First-principles data

## Cs2AgBiF6 (cesium silver bismuth fluoride) (No. 225)
PBE0 results
computed band gap: 4.85 eV

## KHgAs (potassium mercury arsenide) (No. 194)
revPBE results
computed band gap: 0.00 eV
experimental value: band gap = 0.14 eV (single crystal, thermal activation fit of resistivity)